DFT results

- RbO2 (I4/mmm): r²SCAN volume per atom 19.3 Å^3/atom; vs experiment: volume = 21.23 Å³/atom (diffraction)
- Rb3TlH6 (P2_1/c, #14): r²SCAN enthalpy of formation 0.02 eV per atom
- CsAgCl2 (I-4m2): DD-r²SCANH with spin-orbit coupling offset of the lowest direct gap above the band gap computed with DD-r²SCANH 0.00 eV
- Pm2Y2S3F2 (R-3m): r²SCAN+rVV10 (remark: 4f moments left out) net magnetic moment μ 0.00 μB/atom
- HfNbOsB (Amm2): r²SCAN net magnetic moment μ 0.00 μB/atom
- Cs7Mn2F11 (I4/mmm): r²SCAN+U lowest energy among non-FM spin configurations, referenced to FM -18 meV per magnetic atom
- Rb2RhH5 (P4_2nm, #102): HSE calculated direct band gap 3.18 eV
- Fe(SeO4)(OH) (Cc): r²SCAN+U ρ_calc 3.89 g/cm³
- Tl2Ag2GeTe4 (Fmm2): r²SCAN+rVV10 net magnetic moment μ 0.00 μB/atom
- Pt2Al (C2/m, #12): GGA-PBE compression modulus 203 GPa
- CsCrF4 (P-62m, #189): r²SCAN+U maximum spin polarization of the current over all directions 0.0 %, maximum altermagnetic spin splitting 0.00 eV, average AM spin splitting 0.000 eV
- BaCu2O2 (I4_1/amd, #141): r²SCAN net magnetic moment μ 0.00 μB/atom